BaCrF₆ in #166, +1% isotropic strain within the (0001) plane by r2SCAN → lattice strain Δd/d_0 of the (0001) planes -0.471 %
Cu3Au-type Pt₃Mg by HSE06 → E_form -0.68 eV atom⁻¹; vs lab value: formation enthalpy -178 kJ/mol (powder, 298 K, solution calorimetry in tin)
La₅YSnSiC₂ in #71 by vdW-DF3-opt1 → mean density of states in a window of roughly ±0.4 eV centred on E_F 0.529 states/eV per atom
Ba2Pt3 in R-3m by r²SCAN+SOC → volume 28.4 Å^3/atom